{"compound": "CaRuO₄", "space_group": "No. 141", "system": "-2% (001) biaxial strain", "method": "MACE-MPA-0 (machine-learned potential)", "average volume per atom [Å³/atom]": 15.0}
{"compound": "MgSc₂CSn", "space_group": "No. 123", "method": "r2SCAN meta-GGA", "average volume per atom [Å³/atom]": 18.1}
{"compound": "Pb2GeI6", "space_group": "R-3m", "method": "rev-vdW-DF2", "average volume per atom [Å³/atom]": 41.4}
{"compound": "Au₇Ni₂", "space_group": "No. 162", "method": "HSE06 hybrid DFT", "average volume per atom [Å³/atom]": 16.1}
{"compound": "Sn₇S₂Se₂Te₃", "space_group": "No. 12", "system": "uniaxial [100] strain of -1.5%", "method": "DFT (PBEsol)", "average volume per atom [Å³/atom]": 27.2}
{"compound": "Cd₇PbS₇Se", "space_group": "No. 160", "method": "r2SCAN meta-GGA", "average volume per atom [Å³/atom]": 26.9}
{"compound": "Ba₄Sr₆PdRh", "space_group": "No. 47", "method": "DFT (PBEsol)", "average volume per atom [Å³/atom]": 46.9}
{"compound": "Hg4SSeTe2", "space_group": "I-4", "system": "+2.4% biaxial strain in the (100) plane", "method": "MACE-MPA-0 (machine-learned potential)", "average volume per atom [Å³/atom]": 33.4}
{"compound": "C₁₆H₁₀HgN₄O₂", "space_group": "No. 2", "measured": "volume = 10.44 Å³/atom (85 K, diffraction)", "method": "rVV10", "average volume per atom [Å³/atom]": 10.3}
{"compound": "Sc2C3N6", "space_group": "R-3c", "system": "at 2.5 GPa", "method": "HSE06 hybrid DFT", "average volume per atom [Å³/atom]": 13.2}
{"compound": "TaMo", "space_group": "No. 227", "method": "HSE06 hybrid DFT", "average volume per atom [Å³/atom]": 16.5}
{"compound": "LaOs2Ge2", "space_group": "I4/mmm", "method": "HSE06 hybrid DFT", "average volume per atom [Å³/atom]": 18.7}
{"compound": "LaNiSb₂", "space_group": "No. 129", "method": "DFT (PBEsol)", "average volume per atom [Å³/atom]": 23.6}
{"compound": "MnF₃", "space_group": "No. 15", "system": "parallel (FM) spin order", "measured": "MnF3 (C2/c): volume = 12.55 Å³/atom (diffraction)", "method": "DFT (PBEsol)", "average volume per atom [Å³/atom]": 13.9}
{"compound": "Cd₂SeTe", "space_group": "No. 59", "method": "r2SCAN+rVV10", "average volume per atom [Å³/atom]": 25.4}
{"compound": "Pd₃SeS₅", "space_group": "No. 146", "system": "+1% (0001) biaxial strain", "method": "rev-vdW-DF2", "average volume per atom [Å³/atom]": 17.7}
{"compound": "Rh4AuMg3", "space_group": "I4/mmm", "method": "r2SCAN meta-GGA", "average volume per atom [Å³/atom]": 14.9}
{"compound": "MgSnF₆", "space_group": "No. 225", "method": "MACE-MPA-0 (machine-learned potential)", "average volume per atom [Å³/atom]": 16.1}
{"compound": "SC16 GaAs", "system": "uniaxial [110] strain of +1%", "measured": "unstrained GaAs (F-43m): volume = 22.59 Å³/atom (diffraction)", "method": "MACE-MPA-0 (machine-learned potential)", "average volume per atom [Å³/atom]": 22.2}
{"compound": "Cu₂CdZrTe₄", "space_group": "No. 39", "method": "HSE06 hybrid DFT", "average volume per atom [Å³/atom]": 30.9}
{"compound": "Ag₂AuAl", "space_group": "No. 123", "method": "MS1", "average volume per atom [Å³/atom]": 16.4}
{"compound": "SrRuO3", "space_group": "Pnma", "measured": "volume = 12.08 Å³/atom (diffraction)", "method": "PET-OMat-S (machine-learned potential)", "average volume per atom [Å³/atom]": 12.4}
{"compound": "Ca₃SiO", "space_group": "No. 74", "system": "uniaxial [100] strain of +1%", "measured": "unstrained Ca3SiO (Pnma): volume = 20.98 Å³/atom (diffraction)", "method": "DFT (PBEsol)", "average volume per atom [Å³/atom]": 20.5}
{"compound": "MgCu₂HfTe₄", "space_group": "No. 121", "method": "PET-OMat-S+D3(BJ) (machine-learned potential)", "average volume per atom [Å³/atom]": 29.1}